Q: What does r2SCAN+rVV10 give for ThSc2Co [Pnma, #62]?
A: The calculated band gap is 0.00 eV.

Q: What does r2SCAN+rVV10 give for the (102) surface of AgZn2InTe4 [I-42m, #121]?
A: The IP is 5.35 eV.

Q: What does DFT (r2SCAN) give for Fe2Co2Al [R-3m, #166]?
A: The formation energy is -0.31 eV/atom.

Task: estimate the hybrid DFT (HSE06) result for Tm6NpO12 [R-3, #148] (remark: 4f levels left out).
Answer: calculated band gap 3.88 eV

Q: What does HSE06 with spin-orbit coupling give for laitakarite (Bi4Se3) [R-3m]?
A: The SOC-induced band gap narrowing (HSE06) is 0.00 eV.

Task: estimate the DFT (r2SCAN) result for Hf2Sb3Te [Pnnm, #58].
Answer: formation energy -0.49 eV/atom

As measured, DyVO4 (I41/amd) has a band gap of 3.72 eV (powder, diffuse reflectance).
Q: What does hybrid DFT (HSE06) give for zircon dysprosium vanadate (remark: 4f levels left out)?
A: The calculated band gap is 4.48 eV.

Q: What does r2SCAN+rVV10 give for Gd3AlO [Pm-3m, #221]?
A: The mean atomic volume is 21.6 Å3/atom.

Q: What does r2SCAN+rVV10 give for Hg7Cd8PtTe8S8 [P1, #1] (without spin polarization)?
A: The mean atomic volume is 29.1 Å3/atom.

Q: What does r2SCAN+U give for Sr15Cu8SnO24 [P1, #1]?
A: The mean atomic volume is 14.5 Å3/atom.

Task: estimate the r2SCAN+rVV10 result for LaZn3As3 [Pnma, #62].
Answer: crystal density 6.31 g/cm³, E_hull (compound itself excluded from the hull) -48 meV per atom and energy of cohesion 3.35 eV/atom

Task: estimate the DFT (r2SCAN) result for LiCu2TaSe4 [P-42m, #111].
Answer: formation energy -0.79 eV/atom

Task: estimate the DFT (r2SCAN) result for AgBiI4 [Imma].
Answer: formation energy -0.44 eV/atom

Q: What does RPBE give for the (110) surface of Ni4Ga3Si [Im-3m, #229]?
A: The energy of hydrogen adsorption with the revised Perdew–Burke–Ernzerhof (RPBE) functional is 0.07 eV.

Q: What does hybrid DFT (HSE06) give for YAl7V24O72 [P-1, #2]?
A: The calculated band gap is 3.93 eV.

Task: estimate the DFT (r2SCAN) result for AgTaS3 [Cmcm].
Answer: formation energy -0.80 eV/atom

Q: What does DFT (r2SCAN) give for Ti3Ta3N [Fd-3m, #227]?
A: The particle elongation (Gibbs–Wulff construction) is 1, the particle flatness (Wulff model) is 1, the mean specific surface energy of the Wulff polyhedron is 1.73 J/m², the energy of formation of a 5 nm nanocrystal is -0.099 eV/atom and the sphericity of the Wulff shape is 0.97.

Q: What does DFT (r2SCAN) give for CaPd3As2 [C2/m, #12]?
A: The shear modulus is 37 GPa and the E is 100 GPa.

Task: estimate the hybrid DFT (HSE06) result for double perovskite LiSr2ReO6 [I4/m, #87].
Answer: calculated band gap 3.41 eV

Q: What does DFT (r2SCAN) give for WMnPt6 [P4/mmm, #123]?
A: The B0 is 247 GPa.

Q: What does r2SCAN+rVV10 give for HfTaGe [I4/mmm]?
A: The mean atomic volume is 18.1 Å3/atom.

Task: estimate the DFT (r2SCAN) result for Zr4CoN2 [Cmcm].
Answer: mean atomic volume 15.0 Å3/atom

Q: What does DFT (r2SCAN) give for the (112) surface of Pd5Au2Sb [I4/mmm, #139]?
A: The WF is 4.78 eV.

Task: estimate the DFT (r2SCAN) result for LiMgPdAl [F-43m, #216].
Answer: shear modulus 46 GPa and E 117 GPa